First-principles data

ScMn6P4 [P-6m2, No. 187] was studied in DFT (PBE), where its lattice constant a equals 6.832 Å and its lattice constant c equals 3.324 Å. Magnéli phase V5O9 [P-1] was studied in DFT (PBEsol), where its lattice constant a equals 5.440 Å, its lattice constant b equals 6.977 Å, its lattice constant c equals 8.299 Å, its density equals 4.825 g/cm³, its mean distance to the nearest neighbour equals 1.869 Å and its shortest distance from V to its first shell of neighbours equals 1.792 Å. As measured, it has a = 5.467, b = 7.007 Å (X-ray diffraction, on the paper's own axes). A sheet of HfWS2Se2 was studied in revPBE, where its density of states within about 0.2 eV of the Fermi level equals 0.572 states/eV per atom. Al8P3As5 [R3m, No. 160] (+2% isotropic strain within the (0001) plane) was studied in DFT (PBEsol), where its volume equals 22.6 Å³ per atom. Within PBE0, aluminum nitride [F-43m, No. 216] (uniaxial strain ε = +1.6% along [111]) is found to have a calculated smallest direct gap of 6.269 eV. Experimentally, AlN (F-43m) has a smallest direct gap of 5.93 eV (film, spectroscopic ellipsometry). hafnium silicate [F-43m, No. 216] was studied in PBE+D3(BJ), where its calculated smallest direct gap equals 4.778 eV. zinc-blende AlP [F-43m] (+1.6% uniaxial strain along [110]) was studied in r2SCAN meta-GGA, where its static dielectric constant equals 9.5. Experiment gives unstrained AlP (cubic, F-43m) a static permittivity of 9.6. GaB5N3P3 [Amm2, No. 38] was studied in rVV10, where its density of states within about 0.4 eV of the Fermi level equals 0.313 states/eV per atom. Ta6NbC7 [Immm] (+0.5% biaxial strain in the (001) plane) was studied in DFT (PBEsol), where its density of states within about 0.4 eV of the Fermi level equals 0.320 states/eV per atom, its energy relative to the unstrained cell equals 1.212 meV/atom and its mean in-plane stress, positive in tension equals 3.537 GPa. Within DFT (PBE), Pb6SSe5 [C2/m] (at 4 GPa) is found to have a lattice constant a of 7.396 Å, a lattice constant b of 12.81 Å, a lattice constant c of 7.395 Å, a density of 8.395 g/cm³, a mean distance to the nearest neighbour of 2.987 Å and a shortest distance from S to its first shell of neighbours of 2.964 Å. Fe5Co4Ni [R-3m] (+2.25% biaxial strain in the (0001) plane) was studied in rSCAN, where its net magnetic moment equals 2.29 μB per atom. When unstrained Fe5Co4Ni (alloy, Im-3m) is measured, the saturation moment per atom is 2.126 μB (300 K, VSM saturation at room temperature). HLuO2 [Pmn2_1, No. 31] was studied in r²SCAN+D4+SOC, where its bulk modulus equals 121 GPa. Within MACE-MPA-0 (machine-learned potential), MnCoSn2 [P6/mmm, No. 191] is found to have a formation energy of -0.08 eV per atom. Within r²SCAN+rVV10, Al2AsSb [R3m, No. 160] is found to have a calculated smallest direct gap of 0.887 eV. cadmium sulphide [P-6m2, No. 187] was studied in PBE+D3(BJ), where its energy relative to the wurtzite structure equals 261.7 meV/atom. Within DFT-LDA, Mn5S8 [C2/m, No. 12] (remark: doubtful: it includes the strain energy of another functional's geometry) is found to have a formation energy of -0.71 eV per atom. Sr2TiRuO6 [P4/mbm, No. 127] was studied in DFT (PBEsol), where its net magnetic moment equals 0.00 μB per atom. MgSnV2O8 [Amm2, No. 38] was studied in PET-OMat-S (machine-learned potential), where its lowest optical phonon at the zone centre (negative if imaginary) equals -202.4 cm⁻¹. Sr2BiTaO6 [Amm2, No. 38] was studied in DFT (PBE) (remark: doubtful: it includes the strain energy of another functional's geometry), where its formation energy equals -2.40 eV per atom. PbSnBr6 [R3, No. 146] was studied in HSE06 hybrid DFT, where its calculated band gap equals 2.44 eV. Within DFT (PBE), BiMn2ScO6 [R3, No. 146] is found to have a volume of 11.9 Å³ per atom. NaSr2LaTi4O12 [P-42m, No. 111] was studied in DFT (PBE), where its volume equals 12.0 Å³ per atom. Ti2HgN2 [P4mm, No. 99] (pressure: 15 GPa) was studied in DFT (PBEsol), where its volume equals 14.1 Å³ per atom. ScGe2SbS5 [P3m1, No. 156] was studied in rev-vdW-DF2, where its hole mass (harmonic mean over directions) equals 1.258 m_e.